{"compound": "rhombohedral Mn₃Na₂Cl₈", "space_group": "#166", "lab value": "volume 24.19 Å³/atom (diffraction)", "method": "r²SCAN+U", "mean atomic volume [Å³ per atom]": 24}
{"compound": "monoclinic ErTlP₂Se₆", "space_group": "#4", "method": "r²SCAN+rVV10 and r²SCAN", "second-order elastic constant C11 [GPa]": 63.6, "second-order elastic constant C12 [GPa]": 21.3, "second-order elastic constant C13 [GPa]": 18.9, "second-order elastic constant C22 [GPa]": 51.0, "second-order elastic constant C23 [GPa]": 22.6, "second-order elastic constant C33 [GPa]": 36.9}
{"compound": "orthorhombic CdHg₂S₃", "space_group": "#36", "method": "r²SCAN+SOC", "remark": "The undoped crystal's own electrons and holes change the coefficient by 10 μV/K or more up to 10¹⁸ per cm³ at 600 K and up to 10¹⁹ at 900 K, and the second set's often at heavier doping and lower temperature too. Those values, of which some even have their sign reversed, hang on the gap, and on giving electrons and holes the same relaxation time. r2SCAN usually makes a gap too narrow. HSE06 gives these bands a gap of 1.02 eV", "intrinsic c-axis thermopower at 300 K [uV/K]": -643, "intrinsic c-axis thermopower at 600 K [uV/K]": -308, "intrinsic c-axis thermopower at 900 K [uV/K]": -202}
{"compound": "monoclinic ZnTlAsO₄", "space_group": "#4", "method": "DFT-r2SCAN", "position of the strongest Raman peak [1/cm]": 835, "percentage of the total Raman spectral area in the strongest line": 14, "Raman scattering efficiency of the most intense mode [×10⁻⁹ per cm per sr]": 99, "spectrally integrated Raman efficiency (all bands) [×10⁻⁹ per cm per sr]": 710, "mean ε_∞": 3.54}